## rutile tin dioxide(1 0 0) surface, 4.8-Å-thick slab
DFT (LDA) results
E_vac − E_VBM: 8.1 eV
experiment: SnO2 (P42/mnm): ionisation energy 7.9 eV

## SeTa₂(1 0 0) surface (No. 129), 5.0-Å-thick slab
rev-vdW-DF2 results
computed band gap: 0.0 eV
experiment: bulk SeTa2 (P4/nmm): band gap 0 eV (a metal, no gap)

## 6H-silicon carbide
PW91 results
computed largest energy gap near the Fermi level: 2.101 eV
computed energy separation between the highest filled and lowest empty states: 2.101 eV
experiment: band gap 2.86 eV (6H, 300 K)

## CuO₂Sn (No. 99), atomically thin sheet, 1 ML
vdW-DF-cx results
remark: doubtful
energy of cleavage: 0.5 J m-2

## TiSnSe4 (P21/m), In substituting for Sn, 16.7% In
PBE+D3(BJ) results
density of states within about 0.4 eV of the Fermi energy: 0.307 states/eV per atom

## CGePb₂(112̄0) surface (No. 160), 4.1-Å-thick slab
DFT-PBEsol results
E_vac − E_VBM: 4.5 eV

## MgSnN₂ (magnesium tin nitride) (No. 187), (112̄0) surface plane, 3.7-Å-thick slab
WC results
surface energy σ: 1.2 J m-2

## ordered YSc₁.₅Al₀.₅N₃(0 1 0) surface (No. 12), 9.7-Å-thick slab
rVV10 results
remark: doubtful: it includes the strain energy of another functional's geometry
surface energy σ: 2.4 J m-2

## Ge₂Sb₂Te₅ (GST) (No. 8), (0 1 0) surface plane, 6.0-Å-thick slab
AM05 results
conduction band minimum below the vacuum level: 3.7 eV

## fcc ruthenium
DFT-r2SCAN results
cell parameter a: 3.784 Å

## Al₅Cu₂ (No. 2)
PBE+D3(BJ) results
density of states within about 0.2 eV of the Fermi energy: 0.323 states/eV per atom

## zinc-blende GaSb (F-43m)
DFT-PBE results
V/N: 30 Å^3/atom